Hf3 N8 Ti5 (space group Pmmm, #47)
functional: PBEsol
electronic DOS in a window of about ±0.4 eV centered on the Fermi energy: 0.419 states/eV per atom

B1 La1 Pd3 (space group Pm-3m, #221)
functional: r2SCAN
V/N: 16.9 Å3/atom
measured: volume 15.13 Å³/atom (diffraction)

CaLaC12 (space group P4/mmm)
functional: optB88-vdW
calculated band gap Eg: 0.00 eV

Cr3 O6 Sr1 (space group C2/m, #12)
functional: PBE+U
maximum local spin moment: 2.900 Bohr magnetons

InSbSe2 (space group P3m1)
functional: B3PW91
calculated band gap Eg: 1.74 eV

ZrWTe8 (space group P422)
functional: PBE
electronic DOS in a window of about ±0.2 eV centered on the Fermi energy: 0.281 states/eV per atom

As3 I3 Sb4 (space group Cm, #8), +3% uniaxial strain along [001]
functional: PBE+D3(BJ)
electronic DOS in a window of about ±0.2 eV centered on the Fermi energy: 0.182 states/eV per atom
strain energy: 2.920 meV atom⁻¹
uniaxial stress (tension positive): 1.083 GPa

Cu1 Ge2 Pt1 (space group Pnnm, #58)
functional: RPBE
ΔEf: -0.22 eV/atom

lead fluoride (space group P4_12_12, #92)
functional: r2SCAN
lattice parameter a: 5.109 angstrom
lattice constant c: 8.110 angstrom
ρ: 7.694 g/cc
average distance from each atom to its closest neighbor: 2.325 angstrom
measured: PbF2 (phase not stated): density 8.24 g/cm³ (298 K)

Er2 Ni3 Ru1 (space group P6_3/mmc, #194)
functional: PBE
V/N: 15.7 Å3/atom

Ge1 Si1 (space group F-43m, #216), on the lattice of SiSn
functional: PBEsol
Hill-averaged shear modulus GH: 37.88 GPa
Hill-averaged Young's modulus: 68.73 GPa
single-crystal elastic constant C11: 64.68 GPa
single-crystal elastic constant C12: -3.35 GPa
single-crystal elastic constant C44: 40.70 GPa
isotropic Poisson ratio (VRH): -0.093

Ba1 Ge3 O9 Sr2 (space group P4/mmm, #123)
functional: rigid-ion Morse (force field)
wavenumber of the lowest-lying optical phonon at the Brillouin zone centre (negative if imaginary): 112.5 cm⁻¹

cubic perovskite CsCaCl3 (space group Pm-3m)
functional: PET-MAD-S 1.6+D3(BJ) (machine-learned potential)
wavenumber of the lowest-lying optical phonon at the Brillouin zone centre (negative if imaginary): 54.53 cm⁻¹

CaTiO2Cl2 (space group Pmm2)
functional: GW (G₀W₀@PBE)
calculated band gap Eg: 4.25 eV

Mo1 Pd1 Si3 W1 (space group Amm2, #38)
functional: r2SCAN
ΔEf: 0.01 eV/atom

oP10-iron tetraboride, +3% biaxial strain in the (010) plane, other dimensions held
functional: vdW-DF-C09
electronic DOS in a window of about ±0.2 eV centered on the Fermi energy: 0.327 states/eV per atom

Al1 In1 P2 (space group P3m1, #156)
functional: GW (G₀W₀@PBEsol)
calculated lowest direct band-gap energy E_dir: 2.271 eV
measured: Al0.5In0.5P (alloy, F-43m): smallest direct gap 2.61 eV (film, 6e+17 carriers per cm³, p-type cladding layer in laser structure, photoreflectance)

Mn3Ni (space group Pm-3m)
functional: PBEsol
remark: not the ground state
electronic DOS in a window of about ±0.2 eV centered on the Fermi energy: 1.403 states/eV per atom
maximum local spin moment: 0.000 Bohr magnetons

L12 Mg3Sn
functional: PBEsol
single-crystal elastic constant C44: 24.38 GPa
isotropic Poisson ratio (VRH): 0.263
aggregate compressional wave velocity VP: 4.702 km/s
transverse acoustic velocity vT in polycrystalline form: 2.665 km/s
θD from the mean sound velocity: 314.9 K

manganese silicon nitride (space group Pna2_1, #33)
functional: PBEsol
orientationally averaged effective hole mass (harmonic average): 1.203 m0
maximum local spin moment: 3.907 Bohr magnetons

cubic perovskite CaHfO3 (space group Pm-3m)
functional: WC
me*: 0.49 m0

TiMoCoAl5 (space group P4/mmm)
functional: r2SCAN
calculated band gap Eg: 0.00 eV

Ag1 F3 Rb1 (space group Pm-3m, #221), started as Cmmm
functional: LDA
energy relative to the Pm-3m phase: 0.08 meV atom⁻¹
isotropic Poisson ratio (VRH): 0.374
aggregate compressional wave velocity VP: 4.559 km/s
transverse acoustic velocity vT in polycrystalline form: 2.045 km/s
θD from the mean sound velocity: 275.8 K

bcc iron
functional: RPBE
V/N: 11.7 Å3/atom
measured: volume 11.64 Å³/atom (10 K, diffraction)

In2 O6 Sn1 Zn1 (space group P-6m2, #187), at 5 GPa
functional: r2SCAN
lattice parameter a: 3.499 angstrom
lattice constant c: 11.69 angstrom
ρ: 6.832 g/cc
average distance from each atom to its closest neighbor: 2.021 angstrom
shortest Zn–neighbor distance in the first coordination shell: 2.020 angstrom
longest Zn bond length in the first coordination shell: 2.035 angstrom

Cd1 Mg1 O4 Sn2 (space group Pmm2, #25), at 6 GPa
functional: LDA
V/N: 14.0 Å3/atom

TiRuIr2O8 (space group Cmm2), +0.8% uniaxial strain along [010]
functional: SevenNet-0 (machine-learned potential)
strain energy: 0.632 meV atom⁻¹
uniaxial stress (tension positive): 2.314 GPa

Ge1 Sb2 Se1 Te3, 2D slab, +3.6% uniaxial strain in its plane, at right angles to a shortest lattice vector
functional: PBE
calculated band gap Eg: 0.33 eV

Re2 S1 Se7 W2 (space group Pm, #6), +3.6% uniaxial strain along [100], other dimensions held
functional: r²SCAN+D3(BJ)
average distance from each atom to its closest neighbor: 2.482 angstrom
shortest S–neighbor distance in the first coordination shell: 2.371 angstrom
longest S bond length in the first coordination shell: 2.399 angstrom

Ni1 Pt1 (space group R-3m, #166)
functional: LDA
magnetization M: 0.45 μB per atom
measured: Ni1 Pt1 (disordered, Fm-3m): saturation moment per atom 0.25 μB (disordered, vibrating sample magnetometer)

ruthenium
functional: PBE
single-crystal elastic constant C13: 175.5 GPa
single-crystal elastic constant C33: 652.3 GPa
single-crystal elastic constant C44: 184.4 GPa
isotropic Poisson ratio (VRH): 0.246
aggregate compressional wave velocity VP: 6.934 km/s
transverse acoustic velocity vT in polycrystalline form: 4.023 km/s
measured: C13 168.2 GPa (hcp, single crystal, 298 K), C33 624 GPa, C44 185.3 GPa (hcp, single crystal, 173 K), Poisson's ratio 0.25 (hcp, 298 K, annealed), longitudinal speed of sound 6.534 km/s (298 K), transverse speed of sound 3668 m/s (polycrystal, 293 K)

Ta3Cr3Ga2 (space group Pmm2)
functional: r2SCAN
remark: doubtful
magnetization M: 0.04 μB per atom